| Formula | Symmetry | System | Method | Remark | V/N [A^3/atom] | experiment |
|---|---|---|---|---|---|---|
| B4N2AsSb | P-4m2 | - | DFT-PBEsol | - | 10.3 | - |
| dicalcium stannate | I4/mmm | - | DFT-PBEsol | - | 13.7 | Ca2SnO4 (Pbam): volume = 13.02 Å³/atom (diffraction) |
| In3Te4 | R-3m | +3% uniaxial strain along [0001] | HSE06+D3(BJ) | - | 29.6 | - |
| MgMoN2 | P3m1 | ordered P3m1 structure with 25% unlike-atom pairs | DFT-PBEsol | - | 9.8 | MgMoN2 (P63/mmc): volume = 9.68 Å³/atom (298 K, diffraction) |
| Zr2PtNiSi2 | R3m | - | PET-OMat-S (machine-learned potential) | - | 17.7 | - |
| Ta2Nb2AsP7 | P1 | - | PET-OMat-S (machine-learned potential) | - | 16.5 | - |
| CaBPO5 | P3221 | - | DFT (r2SCAN) | - | 10.7 | volume = 10.65 Å³/atom (diffraction) |
| Rb4TeSSe4 | Cm | - | SCAN+rVV10 | - | 33.7 | - |
| Mg4SSe2Te | I-42m | - | DFT (r2SCAN) | - | 26.9 | - |
| vanadium mononitride | I4_1md | - | DFT-PBEsol | - | 8.3 | VN (Fm-3m): volume = 8.79 Å³/atom (diffraction) |
| silver gallium ditelluride | P-4m2 | - | DFT-PBEsol | - | 29.8 | AgGaTe2 (I-42d): volume = 29.51 Å³/atom (diffraction) |
| B2PAs | R3m | biaxial ε_∥ = +2.4%, (10-10) plane | MACE-MPA-0 (machine-learned potential) | - | 13.2 | - |
| Ag2Bi2ZrO4Se2 | I4/mmm | biaxial ε_∥ = +1.5%, (001) plane | PET-OMAD-S (machine-learned potential) | - | 16.4 | - |
| NbCo6Ag5 | Cmmm | - | HISS | doubtful | 15.5 | - |
| C4H20Cl6Ir2O6 | P-1 | biaxial ε_∥ = -0.8%, (001) plane | SevenNet-0+D3(BJ) (machine-learned potential) | - | 11.0 | - |
| Na2PbI4 | Cmmm | - | DFT (r2SCAN) | - | 38.9 | - |
| GaIn2B2P4N | Imm2 | - | PET-MAD-S 1.6 (machine-learned potential) | - | 16.2 | - |
| Pb3Be2S5 | C2/m | - | SevenNet-l3i5 (machine-learned potential) | - | 23.4 | - |
| Sc2Pd2Ge3 | Cmcm | - | DFT (r2SCAN) | - | 17.6 | - |
| Ag2CuPO4 | P1 | uniaxially strained by +0.8% along [001] | BEEF-vdW | - | 13.9 | - |
| Li2MgSnSe4 | I-4 | - | DFT-PBEsol | - | 25.6 | - |
| PbTaNbV2O11 | R3m | - | PET-MAD-S 1.6 (machine-learned potential) | - | 15.3 | - |
| MgHfNbAg | P4mm | - | PET-MAD-S 1.6 (machine-learned potential) | - | 19.3 | - |
| ordered SnS0.25Te0.75 | R3m | - | DFT-PBEsol | - | 30.1 | - |